formula & symmetry & measured & functional & elastic tensor component C33 [GPa] & elastic tensor component C44 [GPa] & elastic tensor component C66 [GPa] \\
\hline
alpha-moly disilicide & I4/mmm & C33 = 514.5 GPa, C44 = 204.2 GPa, C66 = 200 GPa (C11b, single crystal, 0 K values) & B3LYP & 480 & 190 & 177 \\